Simulation summary

In the lab, unstrained K2SnTe3 (Cmce) shows a volume of 36.01 Å³/atom (170 K, diffraction). K2SnTe3 (Cmce) (-0.75% biaxial strain in the (010) plane) was studied in PBE, where its volume equals 37.4 Å^3/atom.

Al₃PAs₂ (P3m1) was studied in GFN1-xTB (tight binding), where its volume equals 21.5 Å^3/atom.

Within PBEsol, AgSn (P3m1) is found to have a volume of 21.4 Å^3/atom.

PtHgIn (P3m1) (-2.4% biaxial strain in the (0001) plane) was studied in PBEsol, where its volume equals 21.2 Å^3/atom.

Sr2HfTiO6 (Pmm2) (+2% uniaxial strain along [010]) was studied in PBEsol, where its volume equals 13.0 Å^3/atom.

Within PBEsol, Mg4Se3S (Pm-3m) is found to have a volume of 20.0 Å^3/atom.

Within PBEsol, BaPbS₂ (R3̄m) ([112̄0] axis strained uniaxially by -2%) is found to have a volume of 28.7 Å^3/atom.

Measurements on unstrained FeAl (Pm-3m) find a volume of 12.32 Å³/atom (diffraction). FeAl (Pm-3m) (-2% uniaxial strain along [001]) was studied in PBEsol, where its volume equals 11.5 Å^3/atom.

Within PBEsol, W₃MoO₁₂ (P4) (biaxial ε∥ = -0.5%, (001) plane) is found to have a volume of 13.4 Å^3/atom.

Within PBEsol, Zr₄GeSi₇ (C2) is found to have a volume of 16.4 Å^3/atom.

Pt2GaSb (Pmn21) was studied in WC, where its volume equals 18.0 Å^3/atom.

Y₄MnCuTi₂O₁₂ (P1̄) (biaxial ε∥ = -4.5%, (001) plane) was studied in PBE, where its volume equals 11.2 Å^3/atom.

Li₂BiH₅ (I4/m) was studied in SevenNet-l3i5+D3(BJ) (machine-learned potential) (remark: doubtful: it relaxed to a cell whose proportions differ from the given one's by over 8%), where its volume equals 11.2 Å^3/atom.

NiPtCuAl (F4̄3m) was studied in EAM (force field), where its volume equals 12.7 Å^3/atom.

CdPbSeTe (Pmm2) was studied in PW91, where its volume equals 38.0 Å^3/atom.

Within PBEsol, CSi₂ (P3̄m1) ([112̄0] axis strained uniaxially by +0.75%) is found to have a volume of 12.8 Å^3/atom.